Computed values

formula	symmetry	case	theory	remark	result	lab value
orthorhombic Cd<sub>3</sub>SeTe<sub>2</sub>	Imm2, #44	(010) surface, film 13.5 angstroms in thickness	PBEsol+D3(BJ)	-	VBM depth below vacuum 5.36 eV	-
HgCdSeTe	R3m	(11-20) surface, 6.8 Å film	HSE06	-	computed E<sub>g</sub> 1.77 eV	-
AlNbN2Br2	Pm	-	RPBE	-	average electron effective mass 0.76 m0	-
monoclinic InTlP<sub>2</sub>	Cm, #8	Ge incorporated on the In sublattice, -2% biaxial strain in the (11-20) plane (cubic {110}), 1 in 9 substituted	r2SCAN	-	substitution energy 1.37 eV	-
TiSe	-	(100) film, thickness of about 10 Å, with substitution of the outermost Se by S	vdW-DF2	-	N(E) within ~0.2 eV of E<sub>F</sub> 0.812 states/eV per atom	-
monoclinic TeSe	P2, #3	-	r²SCAN+D3(BJ)	-	computed largest spacing between adjacent energy levels near the Fermi level 0.322 eV; computed E<sub>LUMO</sub> − E<sub>HOMO</sub> 0.322 eV	Se0.5Te0.5 (alloy, P3121): optical gap 0.75 eV (approximate, nominal composition, optical absorption)
trigonal PdTe<sub>2</sub>	P-3m1, #164	(11-20) surface, film 6.1 angstroms in thickness	PBE	-	surface formation energy 0.52 J/m^2	-
orthorhombic CdYCsSe<sub>3</sub>	Cmcm, #63	-	PBE	-	length of lattice vector a 4.302 Å; cell parameter along the b axis 16.36 Å; lattice parameter c 11.21 Å; density ρ 4.809 g cm⁻³; ⟨d<sub>NN</sub>⟩ 2.865 Å; avg. distance from Se to its 3 NNs 2.811 Å	a = 4.239, b = 15.819, c = 11.064 Å (153 K, diffraction, on the paper's own axes), density 5.114 g/cm³ (orthorhombic, 153 K, calculated from X-ray cell)
rhombohedral BiSbSeS<sub>2</sub>	R3m, #160	-	rev-vdW-DF2	-	V/N 26.0 A^3/atom	-
monoclinic NbS<sub>2</sub>Cl<sub>2</sub>	C2/m, #12	sheet, 2-layer	optB88-vdW	-	VBM depth below vacuum 5.60 eV	-
MoP	P-6m2	(11-20) surface, 11.2 Å film	vdW-DF-C09	doubtful: it includes the strain energy of another functional's geometry	surface formation energy 2.97 J/m^2	-
trigonal GaIn<sub>3</sub>Se<sub>2</sub>S<sub>2</sub>	P3m1, #156	P incorporated on the S sublattice (site 2 of 2), 1 in every 8 substituted	PBE0	doubtful	total magnetic moment per cell 0.500 μB; highest spin magnetic moment among all atomic sites 0.148 μB	-
NiGaS2Br2	Pmm2	neutral S vacancy (site 2 of 2), 24-atom cell	HSE03	-	total magnetic moment per cell 4 μB; highest spin magnetic moment among all atomic sites 1.450 μB	-
monoclinic Bi<sub>2</sub>SbAsSeTe<sub>5</sub>	Pm, #6	sheet, 2-layer	PBE+D3(BJ)	-	computed E<sub>g</sub>^dir 0.430 eV	-
rhombohedral B<sub>2</sub>O<sub>3</sub>	R-3c, #167	sheet, 4-layer	r2SCAN	-	VBM depth below vacuum 7.56 eV	-
rhombohedral VTiC<sub>2</sub>	R-3m, #166	(10-10) surface, film 3.5 angstroms in thickness	LDA	-	N(E) within ~0.2 eV of E<sub>F</sub> 0.423 states/eV per atom	-
trigonal B<sub>4</sub>N<sub>2</sub>PAs	P3m1, #156	(11-20) surface, film 4.4 angstroms in thickness	PBE	-	computed E<sub>g</sub> 0.00 eV	-
orthorhombic SnHfS<sub>4</sub>	Imma, #74	(110) surface, film 5.2 angstroms in thickness	r2SCAN	-	surface formation energy 0.43 J/m^2	-
t-barium tin tetrafluoride	-	-	HSE06	-	computed E<sub>g</sub> 4.44 eV	-
tetragonal PdPtFe<sub>2</sub>	I4/mmm, #139	(100) surface, film 3.8 angstroms in thickness	PET-OMat-S (machine-learned potential)	-	surface formation energy 1.92 J/m^2	-
monoclinic Ni<sub>4</sub>MoW	C2/m, #12	(100) surface, film 3.8 angstroms in thickness	PBEsol	-	N(E) within ~0.2 eV of E<sub>F</sub> 1.873 states/eV per atom	-
Pd4Ag5Sn3	P3m1	-	LDA	-	N(E) within ~0.4 eV of E<sub>F</sub> 0.367 states/eV per atom	-
Cr3Si-type RhNb<sub>3</sub>	-	neutral Rh monovacancy, Rh-rich limit, 32-atom supercell	PBE	doubtful: it includes the strain energy of another functional's geometry	E<sub>form</sub> 4.24 eV	-
rhombohedral InAlN<sub>2</sub>	R-3m, #166	(11-20) surface, film 4.6 angstroms in thickness	PBE	-	vacuum work function 4.55 eV	-
AlN	-	(10-10) film, thickness of about 8 Å, with substitution of the outermost Al by In	PBEsol	-	electron affinity χ 4.28 eV	-
hexagonal Ge<sub>3</sub>Si<sub>3</sub>N<sub>8</sub>	P-6, #174	C incorporated on the N sublattice (next to 1 Ge and 2 Si), 1 in every 24 substituted	PBE	-	total magnetic moment per cell 1 μB; highest spin magnetic moment among all atomic sites 0.394 μB	-
trigonal Sn<sub>2</sub>CuAu	P3m1, #156	-	MS2	doubtful: it includes the strain energy of another functional's geometry	formation energy from the elements -0.18 eV/atom	-
orthorhombic SnMg<sub>2</sub>O<sub>4</sub>	Pbam, #55	(010) surface, film 9.8 angstroms in thickness	PBEsol	-	⟨d<sub>NN</sub>⟩ 1.974 Å; slab thickness between the outermost nuclei 8.194 Å; min. internuclear distance 1.869 Å	-
monoclinic Ni<sub>2</sub>PtFe<sub>3</sub>	C2/m, #12	(100) surface, film 7.7 angstroms in thickness	PBEsol	-	N(E) within ~0.2 eV of E<sub>F</sub> 0.931 states/eV per atom; spin polarisation near the Fermi level -52.05 %; highest spin magnetic moment among all atomic sites 2.983 μB	-
Si2GeSn	P3m1	-	AM05	doubtful	N(E) within ~0.2 eV of E<sub>F</sub> 0.045 states/eV per atom	-
orthorhombic NiCoGeSi	Pmc2<sub>1</sub>, #26	-	AM05	doubtful: it includes the strain energy of another functional's geometry	formation energy from the elements -0.45 eV/atom	-
rhombohedral WSiC<sub>2</sub>	R3m, #160	-	r2SCAN	doubtful: it includes the strain energy of another functional's geometry	formation energy from the elements 0.25 eV/atom	-